{"compound": "Cu2MnZrSe4", "space_group": "No. 42", "method": "HSE06", "formation energy per atom [eV per atom]": -0.86}
{"compound": "MgHfCu4Zn2", "space_group": "No. 123", "method": "r2SCAN+SOC", "DOS within ~0.2 eV of E_F [states/eV per atom]": 0.334}
{"compound": "Hg2SiS4", "space_group": "No. 121", "method": "SevenNet-0+D3(BJ) (machine-learned potential)", "volume per atom [Å3/atom]": 24.0}
{"compound": "Ta5Pt", "space_group": "No. 65", "method": "BEEF-vdW", "DOS within ~0.2 eV of E_F [states/eV per atom]": 0.822}
{"compound": "Ge3C", "space_group": "No. 166", "system": "+1.6% biaxial strain in the (0001) plane", "method": "LDA", "volume per atom [Å3/atom]": 16.8}
{"compound": "HfTiZnIn", "space_group": "No. 99", "method": "PBEsol", "Debye temperature Θ_D from the average sound velocity [K]": 299.1}
{"compound": "defect chalcopyrite CdIn2Te4", "space_group": "No. 82", "system": "at 1 GPa", "method": "r²SCAN", "cell parameter a [angstrom]": 6.279, "cell length c [angstrom]": 12.45, "density [g/cm^3]": 5.766, "nearest-neighbor distance averaged over all atoms [angstrom]": 2.805, "minimum distance from In to its nearest neighbors [angstrom]": 2.799, "maximum first-shell In–neighbour separation r_max [angstrom]": 2.810, "lab value": "CdIn2Te4 (I-4) at ambient pressure: a = 6.205, c = 12.401 Å (X-ray diffraction); CdIn2Te4 (defect chalcopyrite, I-4) at ambient pressure: density = 5.9 g/cm³"}
{"compound": "Pb3Zn2SeSTe3", "space_group": "No. 8", "method": "PBEsol", "compression modulus [GPa]": 24}
{"compound": "InGeTe2", "space_group": "No. 166", "system": "+0.5% uniaxial strain along [1-100]", "method": "PBEsol", "lowest optical phonon frequency at Γ (imaginary shown as negative) [cm-1]": 65.58}
{"compound": "Zn3STe2", "space_group": "No. 44", "method": "BEEF-vdW", "formation energy per atom [eV per atom]": -0.57}
{"compound": "AgCu5", "space_group": "No. 123", "method": "r2SCAN+D3(BJ)", "volume per atom [Å3/atom]": 12.3}
{"compound": "Zr2VB4", "space_group": "Immm", "system": "+2.4% biaxial strain in the (001) plane", "method": "PBEsol", "theoretical band gap E_g [eV]": 0.00}
{"compound": "InAl4AsSb4", "space_group": "No. 160", "system": "-0.75% uniaxial strain along [11-20]", "method": "CHGNet 0.3.0 (machine-learned potential)", "remark": "without LO-TO splitting", "highest phonon wavenumber at q = 0 (without LO–TO splitting) [cm-1]": 259}
{"compound": "Pb6S3SeTe2", "space_group": "No. 12", "system": "+3.6% shear strain between [010] and [100]", "method": "HSE06", "lowest optical phonon frequency at Γ (imaginary shown as negative) [cm-1]": -41.66}
{"compound": "Mo2W2Se7S", "space_group": "No. 8", "system": "-1.5% uniaxial strain along [001]", "method": "rVV10", "volume per atom [Å3/atom]": 20.8}
{"compound": "InGaO2", "space_group": "No. 15", "method": "PBEsol", "mean distance between the oxygen site and the 2 closest atoms [angstrom]": 1.886}